Crystal  Symmetry  Case  experimental value  Theory  Remark  Average volume per atom [Å³/atom]
AgBiSiSe₄  C2, monoclinic  I4̄ ordering  -  DFT (PBEsol)  -  26
MgY₂O₄  Cmce, orthorhombic  -  -  DFT (PBEsol)  -  12
AuIn2  Fm-3m  +3% biaxial strain in the (110) plane  unstrained AuIn2 (Fm-3m): volume 22.91 Å³/atom (diffraction)  SCAN  -  23
SrV₁₀O₁₅  Cmce, orthorhombic  uniaxially strained by +2% along [010]  unstrained SrV10O15 (Cmce): volume 10.29 Å³/atom (diffraction)  DFT (PBEsol)  -  10
Na₃CrH₆  C2/m, monoclinic  -1.5% isotropic strain within the (001) plane  -  DFT (PBEsol)  -  11
perovskite YCrO₃  -  uniaxially strained by -0.8% along [100]  -  PET-OMat-S (machine-learned potential)  not the ground state  11
V₂MoO₈  Cmm2, orthorhombic  -  volume 13.18 Å³/atom (diffraction)  DFT (PBEsol)  -  13
Ca₄BiS₂Cl  I4/mmm, tetragonal  -  -  OFR2  -  26
In₂Al₅P₆As  R3m, rhombohedral  -  -  DFT (PBEsol)  -  22
TaTiCo₃Al₃  Pmm2, orthorhombic  -  -  rVV10  doubtful: the cells may be in different spin or electronic states, so their differences needn't come from the stated change  14
Nb₅Ag₂  I4/mmm, tetragonal  -  -  PET-OMat-S (machine-learned potential)  -  18
Mn₂Cd₅Ga  Pbam, orthorhombic  -  -  DFT (r2SCAN)  -  19
MoSi2-type Au2Al  I4/mmm  -  -  WC  -  16
Ba₂In  P6̄2m, hexagonal  -  -  PET-OMAD-S (machine-learned potential)  -  44
NbV₅  P3̄m1, trigonal  -  -  DFT (PBEsol)  -  14
Ni₃Au₂Zn₃  P4̄m2, tetragonal  uniaxially strained by +1.5% along [001]  -  DFT (r2SCAN)  -  13